Calculated properties

Within GGA-PBE, FePt2NiSi2 (space group R-3m) is found to have a density of states within about 0.2 eV of the Fermi level of 0.519 states/eV per atom, a spin polarisation near the Fermi level of -33.95 % and a largest spin moment on one atom of 2.880 μB.
Within LDA, Sr2Mn2O5 (space group P4/mmm) (spins alternating (100) planes) is found to have a density of states within about 0.2 eV of the Fermi level of 0.140 states/eV per atom, a largest spin moment on one atom of 2.654 μB and an energy relative to the ferromagnetic start of -147.9 meV per Mn atom. As measured, Sr2Mn2O5 (Pbam) has an ordered moment of 3.44 μB (for Mn, 20 K, neutron powder diffraction).
rocksalt NNb was studied in GGA-PBEsol, where its density of states within about 0.2 eV of the Fermi level equals 0.435 states/eV per atom and its mean Fermi velocity equals 8.961 10⁵ m/s.
V3BiSb (space group R-3m) (-0.5% biaxial strain in the (0001) plane) was studied in MS2, where its density of states within about 0.2 eV of the Fermi level equals 0.932 states/eV per atom.
Within RPBE, PbSi (space group No. 119) is found to have a density of states within about 0.2 eV of the Fermi level of 0.484 states/eV per atom and a mean Fermi velocity of 11.66 10⁵ m/s.
AuSbSe2 (space group No. 156) was studied in GGA-PBE (remark: doubtful), where its density of states within about 0.2 eV of the Fermi level equals 0.021 states/eV per atom.
A sheet of Ti2SSe3 was studied in GGA-PBE, where its density of states within about 0.2 eV of the Fermi level equals 0.247 states/eV per atom.
Au4In3Sn (space group No. 25) (+1.5% (010) biaxial strain) was studied in GGA-PBE (remark: doubtful: the k-mesh, or the interpolation on it, may be too coarse), where its density of states within about 0.2 eV of the Fermi level equals 0.317 states/eV per atom.